Computed values

1. Rb$_{2}$LiCrI$_{6}$(10$\bar{1}$0) slab (space group P$\bar{3}$m1), d$_{slab}$ = 20.5 Å: DFT-LDA (remark: doubtful: it includes the strain energy of another functional's geometry) surface energy σ 0.10 J/m²
2. AuCu3-type UIr$_{3}$(111) slab, d$_{slab}$ = 4.6 Å: DFT (r2SCAN) calculated E$_{gap}$ 0.00 eV [experimental value: bulk UIr3 (AuCu3 type, Pm-3m): band gap 0 eV (a metal, no gap)]
3. Ti3C (space group Immm): BLYP (remark: doubtful: it includes the strain energy of another functional's geometry) formation energy per atom -0.49 eV per atom
4. ordered In$_{0.5}$Ga$_{0.5}$Se$_{0.5}$Te$_{0.5}$ (space group P6$_{3}$mc): DD-PBE0 calculated largest gap near E$_{F}$ 1.239 eV, calculated energy gap between occupied and unoccupied states 1.239 eV
5. TiTa$_{2}$Ru$_{4}$Al, (110) surface slab, ca. 9 Å thick: hybrid DFT (HSE06) electronic density of states near the Fermi level (within about 0.2 eV) 0.320 states/eV per atom
6. HfNb$_{2}$AlC$_{2}$ (space group P6$_{3}$/mmc), chromium-on-niobium substitution (Cr$_\text{Nb}$), 25% Cr doping: DFT (r2SCAN) lattice constant a 3.152 Å, c lattice constant 18.97 Å, average distance from the dopant site to its 3 nearest neighbors 2.031 Å, change in average atomic volume -2.068 %
7. Ba$_{3}$Ga$_{2}$Si$_{4}$(110) slab (space group C2/m), d$_{slab}$ = 7.9 Å: DFT (PBEsol) surface energy σ 0.76 J/m²
8. Ta8Ru (space group I4/mmm): hybrid DFT (HSE06) electronic density of states near the Fermi level (within about 0.2 eV) 0.725 states/eV per atom
9. HfTeH$_{2}$(11$\bar{2}$0) slab (space group R3m), d$_{slab}$ = 7.1 Å: LAK E$_{vac}$ − E$_{CBM}$ 3.79 eV
10. NbRh$_{4}$Al$_{5}$ (space group P4/mmm), tantalum-on-niobium substitution (Ta$_\text{Nb}$), 1-in-4 replacement: DFT (PBEsol) substitution energy 0.18 eV
11. Cs$_{2}$AgCoI$_{2}$Cl$_{4}$ (space group C2/m): DFT (r2SCAN) average volume per atom 33.3 Å³ per atom
12. La4RhPd (space group P4/mcc): DFT (r2SCAN) electronic density of states near the Fermi level (within about 0.4 eV) 1.084 states/eV per atom
13. In2Ge (space group Fm-3m), (110) surface, 11.9 Å film: DFT (PBEsol) vacuum work function 4.15 eV
14. Ga$_{4}$Al$_{3}$As$_{4}$Sb$_{3}$ (space group P1), tin-on-arsenic substitution (Sn$_\text{As}$) (site 3 of 4), 1-in-8 replacement: DFT (r2SCAN) substitution energy 1.66 eV
15. SrPd$_{4}$Al$_{8}$ (space group C2/m), gold-on-palladium substitution (Au$_\text{Pd}$), 1-in-8 replacement: optB88-vdW (remark: doubtful: it includes the strain energy of another functional's geometry) substitution energy 0.74 eV
16. Rb$_{4}$ZnP$_{2}$ (space group R$\bar{3}$m): PET-MAD-S 1.6 (machine-learned potential) formation energy per atom -0.50 eV per atom
17. ordered Sn$_{0.4}$Si$_{0.1}$Ge$_{0.5}$ (space group Cm), neutral antisite silicon on the germanium sublattice (Si$_\text{Ge}$) (site 3 of 5), 30-atom host supercell: DFT (PBEsol) electronic density of states near the Fermi level (within about 0.4 eV) 0.100 states/eV per atom
18. Pd$_{4}$BiSe (space group C2/m), platinum-on-palladium substitution (Pt$_\text{Pd}$) (next to 1 Bi, 7 Pd and 3 Se), 1-in-16 replacement: DFT (r2SCAN) lattice constant a 7.393 Å, unit-cell edge length b 16.10 Å, c lattice constant 4.611 Å, average distance from the dopant site to its 11 nearest neighbors 2.842 Å, change in average atomic volume 0.173 %
19. LaSbO$_{4}$ (space group C2/c), phosphorus-on-oxygen substitution (P$_\text{O}$) (4-fold site), 1-in-16 replacement: hybrid DFT (HSE06) calculated energy gap between occupied and unoccupied states 1.382 eV, cell spin magnetic moment 1 Bohr magnetons, maximum local spin moment 0.458 Bohr magnetons
20. In$_{2}$GaAs$_{2}$Sb (space group P1), tin-on-gallium substitution (Sn$_\text{Ga}$) (next to 3 As and 1 Sb), 1-in-6 replacement: DFT (PBEsol) substitution energy 0.68 eV
21. BaNb$_{2}$O$_{6}$(100) slab (space group Pbam), d$_{slab}$ = 6.1 Å: r2SCAN+D3(BJ)-ATM E$_{vac}$ − E$_{CBM}$ 3.13 eV
22. L12 AgCu$_{3}$ (space group Pm$\bar{3}$m), neutral antisite silver on the copper sublattice (Ag$_\text{Cu}$), 32-atom host supercell: DFT (PBEsol) reflectance (589 nm) 67.15 %, refractive index n (λ = 589 nm) 1.115, k at 589 nm 3.017, refractive index n (λ = 193 nm) 1.118, k at 193 nm 1.420
23. CsCu$_{3}$O$_{2}$ (space group P$\bar{3}$m1), platinum-on-copper substitution (Pt$_\text{Cu}$), 16.7% Pt doping: DFT (r2SCAN) calculated largest gap near E$_{F}$ 1.073 eV, calculated energy gap between occupied and unoccupied states 0.000 eV
24. ZrTi$_{2}$Ru$_{3}$ (space group P4/mmm): GAM electronic density of states near the Fermi level (within about 0.2 eV) 0.266 states/eV per atom
25. LiTlSe2 (space group I-42d), (110) surface, 4.2 Å film: vdW-DF3-opt1 calculated min. direct gap 1.610 eV
26. Ag3ZnIn3 (space group P63/mmc), (0001) surface, 6.7 Å film: DFT (r2SCAN) average nearest-neighbor distance 2.759 Å, extent of the slab's atomic coordinates along the surface normal 4.369 Å, min. internuclear distance 2.727 Å
27. BaGe3 (space group I4/mmm): hybrid DFT (HSE06) calculated E$_{gap}$ 0.00 eV [experimental value: band gap 0 eV (a metal, no gap)]
28. RuAuZn$_{2}$ (space group P4/mmm), neutral antisite gold on the zinc sublattice (Au$_\text{Zn}$), 32-atom host supercell: DFT (r2SCAN) electronic density of states near the Fermi level (within about 0.4 eV) 0.396 states/eV per atom
29. TaW$_{3}$SSe$_{7}$ (space group Cm), neutral tungsten vacancy (V$_\text{W}$) (next to 2 S and 4 Se), 24-atom host supercell: r2SCAN+D3(BJ) (remark: doubtful: the average over energy may be far from the value at the Fermi level itself, and can even change the other way) electronic density of states near the Fermi level (within about 0.4 eV) 0.364 states/eV per atom
30. ordered HfS$_{0.75}$SeTe$_{0.25}$ (space group P3m1), zirconium-on-hafnium substitution (Zr$_\text{Hf}$) (site 2 of 4), 1-in-12 replacement: DFT (PBEsol) (remark: doubtful: it includes the strain energy of another functional's geometry) substitution energy 0.01 eV
31. AgCu$_{3}$Au$_{4}$Sn$_{4}$(010) slab (space group C2/m), d$_{slab}$ = 6.5 Å: hybrid DFT (HSE06) (remark: doubtful: the k-mesh, or the interpolation on it, may be too coarse) vacuum work function 4.41 eV
32. SrZn$_{4}$O$_{5}$ (space group C2/m): DFT (r2SCAN) Zn–neighbour distance averaged over the 5 closest atoms 2.135 Å